Relaxed structures from a DFT study of interstitial Ar in C (Fd-3m)

They can include metastable forms and reference structures, such as a clean host or a free molecule. Learned potentials proposed many of the starting structures, and made any amorphous part.

A periodic cell (ArC128), relaxed in r2SCAN with forces of up to 0.31 eV/Å left:
129
Lattice="7.1195 -7.1195 0 7.1195 0 7.1195 0 -7.1195 7.1195" pbc="T T T"
C 6.689 -5.782 1.343
C 3.11 -2.259 1.315
C 1.299 -0.472 1.298
C 4.911 -3.998 1.353
C 7.545 -8.475 2.215
C 5.787 -6.673 2.223
C 4.01 -4.897 2.227
C 2.215 -3.141 2.216
C 2.993 -0.643 2.996
C 6.671 -7.567 3.109
C 4.899 -5.786 3.117
C 8.416 -5.809 3.071
C 3.116 -4.018 3.115
C 6.684 -4.014 3.118
C 1.314 -2.261 3.11
C 4.892 -2.254 3.104
C 7.585 -10.211 4.013
C 9.29 -8.534 3.979
C 5.802 -8.434 4.016
C 4.008 -6.671 4.009
C 7.553 -6.689 3.996
C 2.227 -4.897 4.011
C 5.789 -4.901 4.008
C 4.002 -3.133 4.004
C 10.033 -6.066 4.67
C 6.737 -9.272 4.927
C 4.902 -7.553 4.901
C 8.439 -7.597 4.894
C 3.117 -5.786 4.899
C 6.68 -5.791 4.895
C 1.353 -3.999 4.91
C 4.897 -4.017 4.896
C 8.466 -4.035 4.893
C 3.103 -2.254 4.892
C 6.678 -2.243 4.893
C 4.854 -0.522 4.855
C 7.609 -11.998 5.836
C 9.354 -10.241 5.798
C 11.116 -8.486 5.783
C 4.014 -8.434 5.801
C 7.591 -8.426 5.798
C 2.222 -6.673 5.788
C 5.79 -6.669 5.79
C 9.33 -6.724 5.768
C 4.006 -4.901 5.79
C 7.57 -4.905 5.786
C 5.785 -3.13 5.786
C 5.912 -10.043 5.91
C 6.736 -11.077 6.734
C 4.93 -9.271 6.735
C 8.481 -9.332 6.692
C 3.111 -7.568 6.671
C 10.249 -7.566 6.668
C 6.691 -7.545 6.69
C 1.344 -5.782 6.688
C 4.895 -5.792 6.679
C 8.473 -5.791 6.662
C 12.066 -5.728 6.737
C 3.119 -4.015 6.684
C 6.677 -4.018 6.677
C 10.257 -3.962 6.695
C 4.894 -2.243 6.678
C 8.449 -2.236 6.659
C 6.658 -0.447 6.657
C 7.548 -13.801 7.55
C 2.214 -8.475 7.547
C 5.835 -11.998 7.61
C 9.336 -12.026 7.564
C 4.014 -10.211 7.586
C 7.607 -10.215 7.608
C 11.128 -10.25 7.577
C 9.366 -8.45 7.578
C 12.895 -8.458 7.557
C 5.798 -8.428 7.592
C 3.994 -6.689 7.554
C 7.576 -6.665 7.577
C 11.132 -6.651 7.56
C 5.784 -4.905 7.572
C 9.36 -4.896 7.552
C 7.56 -3.126 7.561
C 4.892 -7.596 8.439
C 12.017 -7.556 8.448
C 3.071 -5.808 8.417
C 8.45 -4.022 8.45
C 6.66 -2.237 8.449
C 8.477 -11.126 8.476
C 6.693 -9.332 8.48
C 10.251 -9.349 8.47
C 8.467 -7.561 8.466
C 6.663 -5.791 8.472
C 10.24 -5.781 8.453
C 4.894 -4.035 8.466
C 9.289 -13.849 9.291
C 11.081 -12.078 9.289
C 7.562 -12.025 9.338
C 3.976 -8.534 9.292
C 11.133 -8.444 9.348
C 5.768 -6.726 9.331
C 9.348 -6.667 9.35
C 5.796 -10.24 9.355
C 9.367 -10.241 9.369
C 12.897 -10.24 9.359
C 7.577 -8.45 9.367
C 7.552 -4.897 9.362
C 4.67 -6.07 10.032
C 8.47 -9.349 10.25
C 12.029 -9.321 10.243
C 6.669 -7.567 10.249
C 10.24 -7.559 10.238
C 8.454 -5.782 10.24
C 10.254 -11.15 10.254
C 6.696 -3.965 10.258
C 10.92 -14.12 10.923
C 9.288 -12.078 11.082
C 7.576 -10.25 11.129
C 5.78 -8.486 11.118
C 9.347 -8.444 11.133
C 7.559 -6.652 11.133
C 11.171 -10.164 11.172
C 13.111 -11.74 11.356
Ar 11.571 -12.461 11.572
C 10.243 -9.321 12.027
C 8.45 -7.557 12.016
C 6.737 -5.728 12.063
C 12.223 -10.804 12.222
C 12.891 -13.777 12.891
C 9.356 -10.24 12.897
C 7.555 -8.458 12.895
C 11.356 -11.737 13.114

A periodic cell (ArC128, charge +2), relaxed in r2SCAN with forces of up to 0.92 eV/Å left:
129
Lattice="7.1195 -7.1195 0 7.1195 0 7.1195 0 -7.1195 7.1195" pbc="T T T"
C 6.677 -5.786 1.343
C 4.897 -4.007 1.345
C 3.124 -2.22 1.34
C 1.345 -0.434 1.336
C 7.575 -8.439 2.228
C 5.785 -6.672 2.233
C 4.007 -4.897 2.234
C 2.238 -3.108 2.231
C 6.677 -7.561 3.12
C 4.897 -5.785 3.124
C 8.444 -5.794 3.127
C 3.121 -4.008 3.122
C 6.676 -4.009 3.125
C 1.336 -2.226 3.122
C 4.892 -2.24 3.123
C 3.032 -0.541 3.118
C 7.604 -10.194 4.008
C 9.288 -8.513 4.032
C 5.789 -8.447 4.011
C 4.008 -6.675 4.012
C 7.552 -6.683 4.02
C 2.232 -4.894 4.011
C 5.785 -4.898 4.013
C 4.001 -3.129 4.017
C 10.792 -7.1 4.277
C 6.68 -9.336 4.904
C 4.899 -7.562 4.901
C 8.409 -7.591 4.931
C 3.121 -5.784 4.899
C 6.674 -5.785 4.903
C 1.343 -4.004 4.902
C 4.899 -4.009 4.901
C 8.452 -4.001 4.907
C 3.097 -2.271 4.927
C 6.68 -2.228 4.9
C 4.847 -0.604 4.996
C 10.022 -5.848 5.078
C 7.572 -12.009 5.794
C 9.333 -10.256 5.806
C 5.796 -10.213 5.807
C 4.009 -8.451 5.79
C 7.542 -8.467 5.809
C 2.23 -6.672 5.787
C 5.786 -6.675 5.79
C 4.008 -4.896 5.788
C 7.563 -4.895 5.794
C 5.787 -3.115 5.787
C 11.102 -8.541 5.869
C 9.239 -6.721 5.899
C 6.676 -11.128 6.686
C 8.446 -9.357 6.696
C 4.897 -9.336 6.689
C 3.123 -7.561 6.675
C 6.668 -7.565 6.69
C 10.211 -7.598 6.734
C 1.341 -5.785 6.678
C 4.906 -5.779 6.669
C 8.421 -5.789 6.724
C 12.006 -5.792 6.701
C 3.119 -4.009 6.682
C 6.692 -3.991 6.661
C 10.229 -3.989 6.704
C 4.895 -2.244 6.701
C 8.463 -2.213 6.674
C 6.677 -0.439 6.673
C 5.809 -4.87 7.527
C 7.566 -13.787 7.567
C 5.785 -12.017 7.577
C 9.346 -12.015 7.569
C 4.008 -10.227 7.58
C 7.561 -10.242 7.582
C 11.13 -10.214 7.553
C 5.781 -8.457 7.577
C 9.33 -8.474 7.603
C 2.234 -8.446 7.567
C 12.906 -8.444 7.565
C 4.014 -6.673 7.558
C 7.569 -6.675 7.572
C 11.115 -6.685 7.59
C 9.345 -4.892 7.581
C 7.579 -3.1 7.558
C 3.142 -5.78 8.44
C 6.737 -5.766 8.404
C 8.482 -3.988 8.449
C 4.923 -3.927 8.375
C 6.696 -2.193 8.442
C 8.458 -11.133 8.469
C 6.672 -9.349 8.47
C 10.239 -9.35 8.471
C 4.899 -7.557 8.454
C 8.45 -7.569 8.477
C 12.019 -7.563 8.466
C 10.236 -5.785 8.469
C 11.182 -11.917 9.193
C 12.935 -10.182 9.317
C 5.873 -6.679 9.261
C 7.616 -4.865 9.325
C 9.349 -13.788 9.363
C 7.562 -12.019 9.354
C 5.784 -10.242 9.354
C 9.348 -10.242 9.356
C 4.007 -8.464 9.359
C 7.562 -8.462 9.362
C 11.127 -8.451 9.353
C 9.349 -6.676 9.355
C 5.239 -5.519 9.829
C 10.265 -11.123 10.231
C 8.46 -9.349 10.249
C 12.03 -9.327 10.231
C 6.678 -7.555 10.248
C 10.24 -7.564 10.243
C 8.473 -5.778 10.233
C 6.787 -3.897 10.196
Ar 11.562 -12.953 11.078
C 9.31 -12.041 11.149
C 13.123 -11.844 11.064
C 7.564 -10.237 11.131
C 11.138 -10.215 11.125
C 5.766 -8.477 11.135
C 9.349 -8.453 11.13
C 7.581 -6.671 11.122
C 12.041 -11.05 12.03
C 10.239 -9.339 12.019
C 8.463 -7.562 12.017
C 6.712 -5.77 11.992
C 12.877 -13.805 12.908
C 9.349 -10.229 12.909
C 7.566 -8.447 12.902
C 11.102 -12.006 12.988

A periodic cell (ArC128, charge -1, net moment 1 μB), relaxed in r2SCAN with forces of up to 0.53 eV/Å left:
129
Lattice="7.1195 -7.1195 0 7.1195 0 7.1195 0 -7.1195 7.1195" pbc="T T T"
C 3.113 -2.227 1.345
C 1.336 -0.446 1.345
C 6.68 -5.786 1.354
C 4.895 -4.001 1.355
C 7.565 -8.457 2.234
C 5.785 -6.677 2.238
C 4.002 -4.892 2.24
C 2.222 -3.116 2.233
C 6.677 -7.567 3.124
C 4.896 -5.785 3.125
C 8.459 -5.794 3.123
C 3.115 -4.005 3.124
C 6.677 -4.004 3.124
C 1.335 -2.227 3.13
C 4.886 -2.223 3.123
C 3.078 -0.484 3.127
C 7.594 -10.204 4.009
C 5.789 -8.454 4.016
C 9.313 -8.485 4.011
C 4.003 -6.677 4.012
C 7.562 -6.681 4.015
C 2.226 -4.889 4.016
C 5.785 -4.893 4.013
C 3.998 -3.119 4.014
C 10.847 -6.947 4.248
C 6.688 -9.326 4.916
C 4.896 -7.567 4.898
C 8.436 -7.579 4.917
C 3.114 -5.784 4.898
C 6.677 -5.785 4.898
C 1.355 -3.994 4.916
C 4.895 -4.005 4.897
C 8.464 -4.011 4.898
C 3.103 -2.245 4.916
C 6.668 -2.213 4.898
C 10.126 -5.86 4.999
C 4.818 -0.559 4.992
C 9.345 -10.236 5.797
C 4.003 -8.46 5.786
C 7.561 -8.453 5.797
C 2.219 -6.675 5.786
C 5.785 -6.676 5.782
C 4.002 -4.894 5.781
C 7.568 -4.896 5.785
C 5.783 -3.11 5.785
C 7.622 -12 5.854
C 5.799 -10.177 5.856
C 11.107 -8.515 5.852
C 9.285 -6.691 5.857
C 6.694 -11.107 6.723
C 4.903 -9.332 6.697
C 8.455 -9.344 6.696
C 3.107 -7.574 6.657
C 6.676 -7.567 6.674
C 10.216 -7.584 6.722
C 1.348 -5.777 6.695
C 4.896 -5.784 6.661
C 8.443 -5.793 6.698
C 12.015 -5.785 6.718
C 3.113 -4.004 6.673
C 6.684 -3.998 6.659
C 10.234 -4.002 6.699
C 4.889 -2.236 6.696
C 8.454 -2.225 6.678
C 6.673 -0.444 6.695
C 9.323 -12.02 7.547
C 11.129 -10.212 7.547
C 5.778 -8.475 7.547
C 3.993 -6.686 7.527
C 7.585 -6.669 7.547
C 5.796 -4.884 7.527
C 7.568 -13.793 7.58
C 5.79 -12.008 7.595
C 4.002 -10.231 7.582
C 7.57 -10.227 7.601
C 2.223 -8.455 7.566
C 9.335 -8.463 7.599
C 12.9 -8.46 7.579
C 11.117 -6.679 7.596
C 9.339 -4.896 7.58
C 7.564 -3.114 7.567
C 4.906 -7.612 8.388
C 3.069 -5.773 8.386
C 6.727 -5.796 8.388
C 4.883 -3.954 8.386
C 8.46 -11.128 8.47
C 10.239 -9.351 8.47
C 6.671 -9.34 8.471
C 8.45 -7.56 8.471
C 12.015 -7.567 8.474
C 10.232 -5.785 8.473
C 8.455 -4.003 8.466
C 6.675 -2.227 8.464
C 11.082 -11.971 9.143
C 5.83 -6.718 9.146
C 9.345 -13.791 9.345
C 12.897 -10.235 9.346
C 4.007 -8.451 9.348
C 7.561 -4.901 9.348
C 7.568 -12.015 9.36
C 5.782 -10.232 9.358
C 9.357 -10.247 9.366
C 11.124 -8.458 9.36
C 7.551 -8.442 9.367
C 9.34 -6.675 9.358
C 4.902 -5.783 9.56
C 10.27 -11.157 10.234
C 8.455 -9.345 10.246
C 12.022 -9.346 10.241
C 10.235 -7.566 10.245
C 6.646 -7.535 10.233
C 8.453 -5.777 10.242
C 6.713 -3.967 10.249
Ar 12.011 -12.902 11.041
C 9.352 -12.049 11.139
C 7.564 -10.234 11.133
C 11.156 -10.243 11.138
C 9.342 -8.456 11.133
C 5.747 -8.448 11.139
C 7.557 -6.64 11.138
C 13.171 -11.743 11.367
C 10.239 -9.352 12.018
C 8.445 -7.559 12.017
C 12.086 -11.018 12.117
C 6.783 -5.71 12.112
C 9.348 -10.24 12.912
C 7.557 -8.448 12.91
C 12.894 -13.787 12.952
C 11.129 -12.023 12.952

A periodic cell (ArC128, charge +1, net moment 1 μB), relaxed in r2SCAN with forces of up to 0.35 eV/Å left:
129
Lattice="7.1195 -7.1195 0 7.1195 0 7.1195 0 -7.1195 7.1195" pbc="T T T"
C 6.71 -5.782 1.335
C 3.114 -2.22 1.343
C 1.345 -0.446 1.334
C 4.987 -3.885 1.406
C 7.57 -8.455 2.223
C 5.829 -6.67 2.223
C 2.215 -3.104 2.224
C 4.21 -4.61 2.506
C 6.687 -7.564 3.115
C 8.465 -5.783 3.117
C 6.715 -3.986 3.132
C 1.331 -2.221 3.117
C 4.909 -2.199 3.128
C 3.115 -0.443 3.114
C 4.986 -5.711 3.232
C 3.107 -3.947 3.17
C 7.554 -10.232 4.005
C 9.342 -8.452 4.003
C 5.781 -8.448 3.999
C 7.57 -6.671 4.006
C 4.01 -6.637 4.004
C 2.215 -4.894 4.012
C 4.007 -3.076 4.041
C 5.847 -4.871 4.066
C 6.668 -9.343 4.894
C 4.891 -7.559 4.887
C 8.451 -7.566 4.891
C 3.114 -5.774 4.898
C 6.689 -5.778 4.907
C 10.233 -5.791 4.89
C 1.331 -4 4.896
C 4.909 -3.99 4.918
C 8.465 -4.005 4.899
C 3.116 -2.223 4.894
C 6.69 -2.222 4.895
C 4.908 -0.456 4.872
C 11.125 -8.489 5.747
C 7.57 -12.014 5.782
C 5.78 -10.238 5.789
C 9.342 -10.233 5.784
C 4.003 -8.453 5.784
C 7.554 -8.454 5.782
C 2.23 -6.672 5.783
C 5.775 -6.671 5.78
C 9.332 -6.673 5.774
C 4.005 -4.887 5.788
C 7.542 -4.894 5.767
C 5.79 -3.113 5.786
C 10.227 -7.618 6.618
C 12.1 -5.852 6.562
C 8.376 -5.783 6.624
C 6.687 -11.121 6.673
C 4.891 -9.35 6.678
C 8.45 -9.346 6.67
C 3.118 -7.564 6.673
C 6.649 -7.571 6.666
C 1.345 -5.783 6.671
C 4.889 -5.783 6.674
C 3.115 -4.003 6.674
C 6.667 -4.002 6.673
C 10.234 -4.037 6.706
C 4.908 -2.245 6.661
C 8.466 -2.228 6.676
C 6.713 -0.459 6.658
C 11.321 -6.948 7.289
C 12.963 -8.511 7.543
C 9.152 -4.842 7.509
C 7.585 -13.798 7.558
C 5.829 -12.014 7.567
C 9.348 -12.012 7.563
C 4.009 -10.233 7.599
C 7.57 -10.23 7.566
C 11.124 -10.236 7.558
C 2.23 -8.454 7.565
C 5.775 -8.457 7.566
C 9.333 -8.463 7.563
C 4.001 -6.673 7.563
C 7.512 -6.686 7.55
C 5.771 -4.891 7.562
C 7.543 -3.097 7.565
C 10.233 -9.346 8.445
C 12.101 -7.674 8.385
C 9.583 -5.808 8.429
C 6.689 -2.236 8.45
C 8.465 -11.12 8.454
C 6.689 -9.33 8.459
C 4.888 -7.563 8.454
C 8.376 -7.613 8.453
C 3.116 -5.783 8.454
C 6.646 -5.783 8.454
Ar 11.088 -5.77 8.465
C 4.888 -4.002 8.454
C 8.38 -3.958 8.455
C 9.348 -13.793 9.344
C 7.585 -12.006 9.35
C 11.12 -12.012 9.344
C 9.35 -10.231 9.343
C 12.894 -10.229 9.342
C 7.542 -8.47 9.342
C 11.129 -8.452 9.309
C 4.004 -8.448 9.349
C 5.771 -6.675 9.345
C 5.847 -10.171 9.366
C 9.152 -6.729 9.393
C 7.515 -4.88 9.356
C 10.237 -11.121 10.235
C 8.466 -9.338 10.232
C 12.01 -9.336 10.229
C 6.667 -7.563 10.235
C 10.235 -7.531 10.2
C 4.888 -5.783 10.234
C 6.65 -3.996 10.241
C 8.381 -5.782 10.278
C 11.124 -13.798 11.12
C 9.349 -12.013 11.125
C 12.894 -12.014 11.127
C 7.59 -10.224 11.131
C 11.123 -10.232 11.124
C 5.79 -8.451 11.123
C 9.356 -8.443 11.114
C 7.543 -6.671 11.139
C 12.01 -11.127 12.02
C 10.242 -9.343 12.013
C 8.466 -7.56 12.009
C 6.689 -5.787 12.001
C 12.963 -13.813 12.845
C 11.129 -12.047 12.904
C 9.356 -10.242 12.913
C 7.589 -8.459 12.897

A periodic cell (ArC128, charge +1, net moment 1 μB), relaxed in r2SCAN with forces of up to 0.76 eV/Å left:
129
Lattice="7.1195 -7.1195 0 7.1195 0 7.1195 0 -7.1195 7.1195" pbc="T T T"
Ar 6.804 -6.712 0.43
C 4.778 -3.93 1.332
C 3.095 -2.226 1.323
C 1.538 -0.451 1.418
C 6.504 -5.205 1.92
C 7.568 -8.408 2.204
C 3.931 -4.887 2.239
C 2.193 -3.11 2.217
C 5.729 -6.567 2.372
C 6.429 -4.089 3.036
C 6.669 -7.527 3.126
C 8.564 -5.848 3.112
C 3.064 -4.003 3.122
C 1.318 -2.215 3.109
C 4.852 -2.223 3.104
C 3.181 -0.479 3.148
C 4.777 -5.793 3.197
C 7.552 -10.236 4.009
C 5.781 -8.451 4.003
C 9.338 -8.46 4.005
C 3.941 -6.699 4.028
C 7.577 -6.668 3.998
C 2.192 -4.908 4.015
C 5.673 -4.905 4.045
C 3.964 -3.121 4.005
C 8.433 -4.043 4.848
C 6.65 -2.333 4.792
C 4.834 -0.469 4.84
C 6.669 -9.348 4.897
C 4.881 -7.574 4.892
C 8.452 -7.567 4.895
C 3.094 -5.803 4.9
C 6.658 -5.783 4.88
C 10.242 -5.798 4.897
C 1.318 -4.016 4.91
C 4.852 -4.021 4.903
C 3.08 -2.236 4.889
C 7.566 -12.041 5.836
C 5.781 -10.241 5.794
C 9.337 -10.241 5.785
C 4.003 -8.468 5.776
C 7.56 -8.462 5.784
C 11.081 -8.476 5.769
C 2.243 -6.693 5.785
C 5.782 -6.686 5.774
C 9.337 -6.68 5.784
C 4.003 -4.904 5.777
C 7.55 -4.909 5.765
C 5.754 -3.159 5.758
C 6.359 -0.835 6.287
C 3.18 -3.979 6.646
C 6.67 -11.119 6.717
C 4.881 -9.353 6.671
C 8.452 -9.351 6.678
C 3.137 -7.578 6.667
C 6.671 -7.576 6.668
C 10.218 -7.573 6.672
C 4.908 -5.792 6.663
C 8.44 -5.794 6.665
C 11.979 -5.78 6.703
C 1.534 -5.707 6.672
C 6.667 -4.018 6.656
C 10.199 -4.008 6.66
C 4.833 -2.287 6.655
C 8.435 -2.236 6.655
C 9.515 -11.928 7.51
C 3.942 -10.217 7.547
C 12.811 -8.559 7.503
C 7.552 -3.12 7.547
C 7.576 -10.248 7.577
C 11.126 -10.246 7.554
C 2.245 -8.459 7.553
C 5.782 -8.471 7.558
C 9.336 -8.461 7.565
C 4.044 -6.688 7.558
C 7.554 -6.686 7.559
C 11.091 -6.67 7.574
C 5.792 -4.902 7.557
C 9.315 -4.899 7.556
C 5.73 -11.877 7.676
C 8.235 -13.42 7.941
C 8.563 -11.132 8.397
C 10.242 -9.348 8.447
C 4.918 -4 8.45
C 8.433 -4.007 8.447
C 6.672 -2.213 8.418
C 6.657 -9.365 8.461
C 4.908 -7.582 8.452
C 8.439 -7.58 8.451
C 11.975 -7.542 8.464
C 3.228 -5.779 8.467
C 6.674 -5.794 8.451
C 10.194 -5.786 8.458
C 7.941 -12.374 8.989
C 5.673 -10.201 9.34
C 9.367 -10.248 9.334
C 12.913 -10.224 9.34
C 4.004 -8.468 9.342
C 7.549 -8.48 9.336
C 5.791 -6.688 9.342
C 9.314 -6.688 9.346
C 7.552 -4.9 9.344
C 9.517 -13.854 9.436
C 11.178 -12.009 9.356
C 11.113 -8.452 9.35
C 10.259 -11.131 10.233
C 8.431 -9.397 10.202
C 12.019 -9.34 10.231
C 6.667 -7.589 10.226
C 10.198 -7.585 10.237
C 4.919 -5.795 10.245
C 8.432 -5.798 10.238
C 6.674 -4.006 10.238
C 7.521 -10.358 11.006
C 11.126 -13.81 11.119
C 9.367 -12.03 11.115
C 12.913 -12.023 11.14
C 11.13 -10.24 11.124
C 5.754 -8.487 11.086
C 9.316 -8.489 11.115
C 7.552 -6.698 11.125
C 12.019 -11.133 12.024
C 10.224 -9.359 12.005
C 8.434 -7.59 12.008
C 6.672 -5.825 12.031
C 12.814 -13.859 12.807
C 7.538 -8.553 12.811
C 11.114 -12.014 12.912
C 9.317 -10.249 12.875
